First-principles data

formula, space group, system, method, remark, result, experimental value
ScAl₅N₆, P31m, "neutral O interstitial defect, 36-atom cell, from the pure elements", MACE-MPA-0+D3(BJ) (machine-learned potential), -, energy of formation 0.73 eV, -
(110) AuSnBi surface, F4̄3m, 9.7 Å film, HSE06, "doubtful: the k-mesh, or the interpolation on it, may be too coarse", work function φ 4.34 eV, -
(112̄0) KRhF₆ surface, R3̄, 11.2 Å film, r2SCAN, -, E_vac − E_VBM 8.15 eV, -
MgCoGe, P4/nmm, -, r2SCAN+rVV10, -, V/N 15.0 A^3/atom, -
Ba₃ScPb₂O₉, P3̄m1, -, LAK, -, DOS within ~0.4 eV of EF 0.692 states/eV per atom, -
Mo2CrMn3, R-3m, -, r2SCAN, -, lattice parameter a 4.739 Å; c-axis length 11.40 Å, -
ZrSiO4, I41/amd, "Pd substituting for Si, 1 in 6", HSE06, -, calculated width of the largest electronic gap close to EF 2.688 eV; calculated occupied-unoccupied gap 2.226 eV, undoped ZrSiO4 (I41/amd): band gap = 7.1 eV (estimate from synchrotron-excited luminescence spectra)
TaNi9Sb2, P4/mmm, "W substituting for Ta, 1 in 4", r2SCAN, -, substitution energy 1.46 eV, -
Ba2CaCu2ZnO6, P4/mmm, -, EV93, -, DOS within ~0.4 eV of EF 0.127 states/eV per atom, -
(110) TaCo₄Al₅ surface, P4/mmm, 8.0 Å film, HSE06, doubtful: it includes the strain energy of another functional's geometry, surface energy per unit area 2.43 J m-2, -
Pt₂AuCu, P6₃/mmc, -, PBEsol, -, lowest ω_opt(Γ) (< 0 if imaginary) 22.62 cm^-1, -
fcc Fe, Fm-3m, "Sb substituting for Fe, 1 in 27", MS-PBEl, -, DOS within ~0.4 eV of EF 0.997 states/eV per atom; spin polarization near EF -67.56 %; net spin magnetic moment per cell 70.53 μB; largest single-site spin moment (m_max) 2.775 μB, -
Ag₃In, C2/m, "Cd atom occupying an In lattice site, 1 in 8", LDA, -, DOS within ~0.4 eV of EF 0.306 states/eV per atom, -
(110) PuRu surface, Pm3̄m, 14.1 Å film, PET-OMat-S (machine-learned potential), -, surface energy per unit area 1.00 J m-2, -
HfPd₂Cu, I4/mmm, -, HSE06, doubtful: it includes the strain energy of another functional's geometry, ΔEf -0.75 eV/atom, -
(100) Zr₂Zn₃ surface, Fdd2, 9.3 Å film, r2SCAN, -, surface energy per unit area 1.84 J m-2, -